{"compound": "Ba4Mo6O19", "space_group": "I23", "system": "(111) surface", "method": "r²SCAN", "remark": "may be polar", "surface energy [J/m²]": 0.83}
{"compound": "NaTmF4", "space_group": "P3", "method": "r²SCAN", "volume [Å³ per atom]": 11.5}
{"compound": "cubic V₂ZnO₄", "space_group": "Fd3̄m, No. 227", "system": "temperature: 300", "method": "Boltzmann equation in PET-OMat, on a structure that the potential relaxed and DFT didn't", "mean lattice thermal conductivity at 300 K by the Boltzmann equation in a learned potential [W/(m K)]": 17.29, "lattice thermal conductivity in its best direction at 300 K by the Boltzmann equation in a learned potential [W/(m K)]": 17.29, "lattice thermal conductivity in its worst direction at 300 K by the Boltzmann equation in a learned potential [W/(m K)]": 17.29, "ratio of the best direction's lattice thermal conductivity to the worst's at 300 K by the Boltzmann equation in a learned potential": 1.00, "mean lattice thermal conductivity with one isotope of each element at 300 K by the Boltzmann equation in a learned potential [W/(m K)]": 17.56, "mean width of the phonons, as a share of their frequency, at 300 K by the Boltzmann equation in a learned potential [%]": 1.40}
{"compound": "cubic MnW₃", "space_group": "Fm3̄m, No. 225", "method": "r2SCAN+rVV10", "energy of formation [eV per atom]": 0.16}
{"compound": "tetragonal HgLi₂GeTe₄", "space_group": "I4̄2m, No. 121", "system": "temperature: 600, bands: hse06, carriers: electrons, doping: 19", "method": "phonons at Γ and the response to a field (r2SCAN)", "static permittivity, as AMSET was given it": 13.0, "polar phonon's effective energy [meV]": 12}
{"compound": "Li13Ni6Ge5O21F3", "space_group": "Cm", "method": "r²SCAN", "lead of parallel spins over the best other order [meV per magnetic atom]": -89}
{"compound": "monoclinic Mn₉Nd₇O₂₈", "space_group": "Pm, No. 6", "method": "r²SCAN", "density [g/cm³]": 6.34, "energy above competing phases [meV/atom]": 21}
{"compound": "orthorhombic TiTe₅", "space_group": "Cmcm, No. 63", "method": "rev-vdW-DF2", "density [g/cm³]": 6.03, "energy above competing phases [meV/atom]": 9, "states at Fermi level [per eV per atom]": 0.21}
{"compound": "cubic SnRu₄Sc₃", "space_group": "Im3̄m, No. 229", "method": "SCAN", "density [g/cm³]": 8.50, "states at Fermi level [per eV per atom]": 0.57}
{"compound": "hexagonal ordered Ba₀.₅Ca₀.₅Ga₂", "space_group": "P6/mmm, No. 191", "method": "r²SCAN", "energy of formation [eV per atom]": -0.58}
{"compound": "YScO3", "space_group": "R-3", "method": "HSE06+D3", "energy of formation [eV per atom]": -3.77}
{"compound": "rhombohedral GaLuO₃", "space_group": "R3̄, No. 148", "method": "r²SCAN", "volume [Å³ per atom]": 11.5}
{"compound": "monoclinic RuAsSe", "space_group": "P2₁/c, No. 14", "system": "(100) face", "method": "r2SCAN+rVV10", "surface energy [J/m²]": 1.09}
{"compound": "Ti4NbCN4", "space_group": "I4/mmm", "method": "r²SCAN", "resistivity at 300 K [μΩ cm]": 22.4}
{"compound": "rhombohedral Ti₄Hf₃Sc₈ZnN₁₆", "space_group": "R3m, No. 160", "method": "r²SCAN", "bulk modulus [GPa]": 238}
{"compound": "rhombohedral Tc₇OsN₄", "space_group": "R3m, No. 160", "method": "r²SCAN", "net moment [μB per atom]": 0.00}
{"compound": "SrCa3ZnSi7", "space_group": "P-6m2", "method": "r²SCAN", "density [g/cm³]": 3.08, "energy above competing phases [meV/atom]": 45, "cohesive energy [eV/atom]": 3.94, "states at Fermi level [per eV per atom]": 0.41}
{"compound": "rhombohedral Ir₃SnRh₄CuBi₄Te₃Se₈", "space_group": "R3, No. 146", "system": "temperature: 600, bands: hse06, carriers: electrons, doping: 19", "method": "phonons at Γ and the response to a field (r2SCAN+rVV10)", "static permittivity, as AMSET was given it": 32.7, "polar phonon's effective energy [meV]": 17}
{"compound": "RbHgAlSe3", "space_group": "P21/c", "system": "(010) surface", "method": "r²SCAN", "surface energy [J/m²]": 0.11}
{"compound": "cubic Al₁₇Cu₁₂", "space_group": "I4̄3m, No. 217", "system": "wavelength: 1240, thickness: 10", "method": "r²SCAN", "yellowness b*": 0.0, "chroma C*": 1, "share of sunlight that a flat surface absorbs [%]": 21, "transmittance of daylight through a film 10 nm thick [%]": 13, "width of the hyperbolic range of photon energy [eV]": 0.00, "contrast of the reflectance between polarisations at 1240 nm [points]": 0}
{"compound": "triclinic WCuO₄", "method": "r2SCAN+U", "largest atomic moment [μB]": 0.73, "magnetisation [T]": 0.00, "lead of parallel spins over the best other order [meV per magnetic atom]": -9, "experimental value": "ordered moment 0.67 μB (triclinic cuproscheelite, for Cu)"}
{"compound": "orthorhombic AuBa₂As", "space_group": "Cmcm, No. 63", "method": "r2SCAN+rVV10", "remark": "without scattering by electrons; metallic, and in good metals electrons carry most of the heat; the lattice part leaves out scattering by electrons, so may be too high", "lattice thermal conductivity along a at 300 K by the Boltzmann equation in r2SCAN [W/(m K)]": 1.87, "lattice thermal conductivity along b at 300 K by the Boltzmann equation in r2SCAN [W/(m K)]": 0.54, "lattice thermal conductivity along c at 300 K by the Boltzmann equation in r2SCAN [W/(m K)]": 2.11, "mean lattice thermal conductivity with one isotope of each element at 300 K by the Boltzmann equation in r2SCAN [W/(m K)]": 1.51, "lattice thermal conductivity in its best direction at 300 K by the Boltzmann equation in r2SCAN [W/(m K)]": 2.11}
{"compound": "trigonal Ba₃BiC₃H₃TeIF₆", "space_group": "P3, No. 143", "method": "rev-vdW-DF2", "calculated band gap [eV]": 0.69}
{"compound": "tetragonal SnMg₂O₄", "space_group": "P4₁22, No. 91", "method": "r²SCAN", "density [g/cm³]": 4.76, "energy above competing phases [meV/atom]": -11, "cohesive energy [eV/atom]": 5.09, "experimental value": "SnMg2O4 (Fd-3m): density 4.74 g/cm³"}
{"compound": "CrNbO4", "space_group": "P2/c", "method": "derived from displacements and Berry phases for the dielectric response (r2SCAN+U)", "lowest polar vibration [cm⁻¹]": 203}
{"compound": "monoclinic Rb₂TeSeS", "space_group": "Cc, No. 9", "method": "r2SCAN, static, by perturbation theory", "powder-averaged static d [pm/V]": 257.73, "largest static d for like polarisations [pm/V]": 569.28}
{"compound": "Be2Sn2As3P", "space_group": "C2", "method": "phonons at Γ and the response to a field (r2SCAN)", "static permittivity, as AMSET was given it": 12.9, "polar phonon's effective energy [meV]": 31}
{"compound": "orthorhombic BiSnCs", "space_group": "Cmc2₁, No. 36", "method": "r²SCAN", "shear modulus [GPa]": 12, "Young's modulus [GPa]": 31}
{"compound": "cubic InPtTiLi", "space_group": "F4̄3m, No. 216", "method": "Boltzmann equation in r2SCAN", "remark": "without scattering by electrons", "ratio of the best direction's lattice thermal conductivity to the worst's at 300 K by the Boltzmann equation in r2SCAN": 1.00, "lattice thermal conductivity in its worst direction at 300 K by the Boltzmann equation in r2SCAN [W/(m K)]": 1.62, "mean lattice thermal conductivity at 300 K by the Boltzmann equation in r2SCAN [W/(m K)]": 1.62}
{"compound": "rutile PtO₂", "system": "(310) face", "method": "r²SCAN", "surface energy [J/m²]": 1.63}
{"compound": "orthorhombic Pb₂Pd₃S₂", "space_group": "Pmmn, No. 59", "method": "r²SCAN", "bulk modulus [GPa]": 66}
{"compound": "rhombohedral FeCoBi₂O₆", "space_group": "R3, No. 146", "system": "(0001) face", "method": "r²SCAN", "surface energy [J/m²]": 1.11}